First-principles data

Bi2RuAlO6 (Fm-3m) (at 4 GPa) was studied in GGA-PBE, where its electronic DOS in a window of about ±0.2 eV centered on the Fermi energy equals 0.433 states/eV per atom and its spin polarisation near the Fermi level equals -16.45 %.
A two-dimensional structure of PtS2 was studied in HSE06@PBE, where its computed E_g^dir equals 2.893 eV.
cubic SrMoO3 (Pm-3m, cubic) was studied in GGA-PBEsol, where its electronic DOS in a window of about ±0.2 eV centered on the Fermi energy equals 0.354 states/eV per atom.
Within r²SCAN, SnHgSeTe (Pm, monoclinic) (remark: doubtful) is found to have an electronic DOS in a window of about ±0.2 eV centered on the Fermi energy of 0.349 states/eV per atom and an average band velocity magnitude at E_F of 6.236 10⁵ m/s.
Ca2ScNbO6 (Pmm2, orthorhombic) was studied in GGA-PBEsol (remark: doubtful), where its m_e* equals 0.96 m_0.
NaAg3I4 (P-43m, cubic) (+1.5% biaxial strain in the (001) plane, other dimensions held) was studied in GGA-PBEsol, where its nearest-neighbor distance averaged over all atoms equals 2.862 Å, its d_min(Na–first shell) equals 3.055 Å and its distance from Na to its farthest first-shell neighbor equals 3.055 Å.
Within optB88-vdW, LaAlGe (I41md, tetragonal) (remark: doubtful) is found to have an electronic DOS in a window of about ±0.2 eV centered on the Fermi energy of 0.256 states/eV per atom.
gahnite (ZnAl2O4) (-0.8% uniaxial strain along [001]) was studied in rigid-ion Morse (force field), where its energy difference ΔE with respect to the unstrained lattice equals 0.254 meV per atom and its stress along the uniaxial loading direction (positive for tension) equals -1.091 GPa.
Within rev-vdW-DF2, ordered PtS0.75Se1.25 (P3m1, trigonal) (P3m1 order with 38% unlike pairs) is found to have a V/N of 20 Å3/atom.
Within GGA-PBEsol, TlCu2TaS4 (Ama2, orthorhombic) is found to have a V/N of 22 Å3/atom. When it is measured, the volume is 23.07 Å³/atom (diffraction).
SrNi2Ge2 (I4/mmm) (+1% uniaxial strain along [001]) was studied in LDA, where its V/N equals 17 Å3/atom.
Within GGA-PBEsol, NiSi (Pmmn, orthorhombic) is found to have a compression modulus of 188 GPa. Experimentally, it has a bulk modulus of 162 GPa (powder, 300 K, diamond anvil cell XRD to 44 GPa).
wurtzite HgTe (+2.4% biaxial strain in the (11-20) plane) was studied in Stillinger-Weber (force field) (remark: without LO-TO splitting), where its highest optical phonon frequency at Γ equals 167 cm^-1. When HgTe (zinc blende, F-43m) is measured, the highest zone-centre phonon is 116 cm⁻¹ (film, 1.5 K, resonant Raman scattering).
Within GGA-PBE, CaCN2 (R-3m, rhombohedral) (+1.2% uniaxial strain along [11-20]) is found to have a lowest ω_opt(Γ) (< 0 if imaginary) of 230.6 cm^-1, a one-third of the trace of the high-frequency dielectric tensor of 3.333 and a zero-frequency electronic refractive index (directional average) of 1.826.
Within PET-OMat-S (machine-learned potential), YGaN2 (P3m1, trigonal) is found to have a compression modulus of 121 GPa.
tetragonal SrC2 (I4/mmm, tetragonal) (+3% uniaxial strain along [110]) was studied in PBEsol+D4 (remark: without LO-TO splitting), where its highest optical phonon frequency at Γ equals 1867 cm^-1. When unstrained SrC2 (I4/mmm) is measured, the highest zone-centre phonon is 1850 cm⁻¹ (powder).
Within GGA-PBE, ordered LiTa0.5Nb0.5O3 (R-3, rhombohedral) (+3.6% biaxial strain in the (0001) plane, other dimensions held) is found to have a computed energy gap of 2.6 eV.
Zn2Sc3AlO8 (R-3m, rhombohedral) (-1% biaxial strain in the (0001) plane) was studied in GGA-PBEsol, where its (0001) out-of-plane strain equals 0.679 %.
C15 ZrMo2 (+1.6% biaxial strain in the (001) plane) was studied in r²SCAN, where its ρ equals 8.483 g/cm^3, its nearest-neighbor distance averaged over all atoms equals 2.824 Å, its d_min(Mo–first shell) equals 2.681 Å, its distance from Mo to its farthest first-shell neighbor equals 2.727 Å and its (001) out-of-plane strain equals -1.845 %. When unstrained ZrMo2 (C15 Laves, Fd-3m) is measured, the density is 8.605 g/cm³ (polycrystal, X-ray density).
Within PBEsol+U, ordered Ta0.5Nb0.5PO5 (Pm, monoclinic) is found to have a m_h* (harmonic average over directions) of 2.708 m_0.
Within GGA-PBEsol, rock-salt ZrN (Fm-3m, cubic) is found to have a ρ of 7.399 g/cm^3, a nearest-neighbor distance averaged over all atoms of 2.277 Å, a lattice parameter a of 4.554 Å and an average of the 6 shortest interatomic distances from the Zr site of 2.277 Å. When it is measured, the density is 7.32 g/cm³ (fcc) and a = 4.567 Å (NaCl type).
Within GGA-PBEsol, SnSi3O8 (C2/m) is found to have a low-frequency dielectric constant of 13.
cubic CaSnO3 (at 1.5 GPa) was studied in GLLB-SC (remark: doubtful), where its m_h* (harmonic average over directions) equals 1.298 m_0.
Within PET-MAD-S 1.6+D3(BJ) (machine-learned potential), ordered In0.5Al0.5P0.75Sb0.25 (Cmm2, orthorhombic) (Cmm2 order) is found to have a V/N of 25 Å3/atom.